Simulation summary

Compound	Space group	Case	Theory	Remark	Result	experiment
Ge$_5$NbSiTi$_2$	C2, monoclinic	at 8 GPa	GGA-PBEsol	-	volume 14.6 Å³ per atom	-
In2Al4As3P3	P3m1	-1.5% biaxial strain in the (0001) plane	optPBE-vdW	-	directionally averaged hole effective mass (harmonic mean) 0.261 m_e	-
orthoenstatite-type GeMgO$_3$	-	-	MVS	-	directionally averaged hole effective mass (harmonic mean) 5.797 m_e	-
AsGaP$_2$Sb$_2$	I4mm, tetragonal	-	OFR2	-	volume 21.7 Å³ per atom	-
In5N2As2Sb	R3m	-	GGA-PBEsol	-	calculated band gap 0.00 eV	-
Al$_5$In$_2$P$_5$Sb$_2$	R3m, rhombohedral	+1.5% uniaxial strain along [11-20]	HSE	-	calculated band gap 0.82 eV	-
rock-salt SeZn	-	-	r²SCAN	-	volume 18.8 Å³ per atom	SeZn (F-43m): volume 22.76 Å³/atom (diffraction)
MnO$_6$ReSr$_2$	Fm-3m, cubic	at 4 GPa	GGA-PBEsol	doubtful	near-Fermi-level density of states (DOS, window half-width ≈ 0.2 eV) 0.324 states/eV per atom; spin polarization around the Fermi energy -7.14 %; largest local spin magnetic moment μ$_{spin}$ 2.681 Bohr magnetons	-
Mg2Pt2Ga3	C2/m	-	PET-OMat-S (machine-learned potential)	-	modulus of rigidity (Hill average) 38.34 GPa; Young's modulus (Voigt–Reuss–Hill average) 100.7 GPa; VRH Poisson's ratio 0.312; polycrystalline P-wave velocity 4.011 km s⁻¹; speed of sound (shear waves, polycrystal) 2.095 km s⁻¹; Θ$_D$ (elastic) 268.3 K	-
AuCNO	Pm, monoclinic	-	HSE	-	calculated band gap 1.35 eV	-
CuCo3Al2	P4/mmm	-	BLYP	-	magnetization M 0.17 μB/atom	-
Al$_2$As$_2$In$_3$P$_3$	R3m, rhombohedral	-	GGA-PBEsol	-	calculated band gap 0.63 eV	-
MgSSe$_2$Zn$_2$	Imm2, orthorhombic	-	HSE	-	calculated direct gap E$_g$,dir 2.826 eV; modulus of rigidity (Hill average) 25.61 GPa; Young's modulus (Voigt–Reuss–Hill average) 67.40 GPa; VRH Poisson's ratio 0.316; polycrystalline P-wave velocity 4.791 km s⁻¹; speed of sound (shear waves, polycrystal) 2.486 km s⁻¹	-
FeHf$_2$Mn$_3$	R-3m, rhombohedral	-	SevenNet-l3i5 (machine-learned potential)	-	E$_f$ -0.31 eV/atom	-
F$_4$Sn	C2/c, monoclinic	at 2 GPa	mBJ	doubtful	directionally averaged hole effective mass (harmonic mean) 4.707 m_e	-
Ca$_4$O$_5$Zn	I4, tetragonal	+1.5% biaxial strain in the (001) plane	HSE	-	calculated direct gap E$_g$,dir 4.633 eV; E$_{strained}$ − E$_{unstrained}$ 4.162 meV atom⁻¹; average in-plane normal stress (+ tensile, − compressive) 3.510 GPa	-
Cu$_2$Yb	Fd-3m, cubic	-	GGA-PBEsol	doubtful: two programs disagree under PBEsol	near-Fermi-level density of states (DOS, window half-width ≈ 0.2 eV) 0.646 states/eV per atom	-
Al$_8$IrNi$_2$PtRu$_4$	Fmm2, orthorhombic	-	r²SCAN	-	E$_f$ -0.86 eV/atom	-
Ga2AsSb	Fdd2	I-4 order	HSE	-	calculated band gap 1.00 eV	GaAs0.5Sb0.5 (alloy, F-43m): band gap 0.81 eV
Al$_2$AsP	R3m, rhombohedral	-0.8% biaxial strain in the (10-10) plane	GGA-PBEsol	-	volume 21.4 Å³ per atom	-
rock-salt GaP	Fm-3m, cubic	-	GGA-PBEsol	-	bulk modulus B$_0$ 101 GPa	GaP (zincblende, F-43m): bulk modulus 88.7 GPa
Li2RhGa	F-43m	-1.2% biaxial strain in the (001) plane	rev-vdW-DF2	-	softest optical mode frequency at q = 0 (negative if unstable) 181.3 1/cm	-
PtTe$_4$Ti	P-3m1, trigonal	-	BEEF-vdW	doubtful: it includes the strain energy of another functional's geometry	E$_f$ -0.48 eV/atom	-
CoRuSi	P4/nmm, tetragonal	-	MACE-MPA-0 (machine-learned potential)	-	bulk modulus B$_0$ 201 GPa	-
S$_3$SeTiW	P3m1, trigonal	on the lattice of NbWS3Se	HSE06+D3(BJ)	-	calculated band gap 0.00 eV	-
Sr2ZrO2S2	I4/mmm	-	SevenNet-0 (machine-learned potential)	-	second-order elastic constant C$_{44}$ 31.40 GPa; VRH Poisson's ratio 0.279; polycrystalline P-wave velocity 5.912 km s⁻¹; speed of sound (shear waves, polycrystal) 3.275 km s⁻¹; Θ$_D$ (elastic) 403.1 K	-
PdSc$_5$Si$_4$	P4/mmm, tetragonal	-	GGA-PBEsol	doubtful: the cell's symmetry or starting geometry may have kept it from a lower structure; without LO-TO splitting	highest phonon wavenumber at q = 0 (without LO–TO splitting) 280 1/cm	-
Zr4FeIr3	I4/mmm	-	r²SCAN	-	volume 17.6 Å³ per atom	-
Ge$_2$Ni$_7$V	I4/mmm, tetragonal	at 4 GPa	AM05	-	volume 11.9 Å³ per atom	-
LuNi5	P6/mmm	+1% uniaxial strain along [0001]	GGA-PBEsol	-	magnetization M 0.24 μB/atom	-
CuInGeS4	I-4	-	GGA-PBEsol	-	E$_f$ -0.45 eV/atom	-
Br$_2$ClK$_3$	P-3m1, trigonal	-	GW (G0W0@HSE06)	-	calculated band gap 7.63 eV	-